Simulation summary

Within EAM (force field), CuWAl$_6$ (P4/mmm) is found to have a bulk modulus B of 85 GPa.
YP (yttrium phosphide) (Fm-3m) was studied in PBEsol, where its bulk modulus B equals 92 GPa.
LiMgPdSn (F-43m) was studied in PBEsol, where its bulk modulus B equals 84 GPa.
rocksalt strontium sulfide (Fm-3m) was studied in PBEsol, where its bulk modulus B equals 53 GPa. In the lab, it shows a bulk modulus of 58 GPa (powder).
ZrVWC2 (R3m) was studied in r²SCAN, where its bulk modulus B equals 239 GPa.
Within GFN1-xTB (tight binding), In$_2$PAs (R-3m) is found to have a bulk modulus B of 96 GPa.
NaBi (P4/mmm) was studied in PBEsol, where its bulk modulus B equals 33 GPa.
VPd$_2$ (Immm) was studied in PBEsol, where its bulk modulus B equals 225 GPa.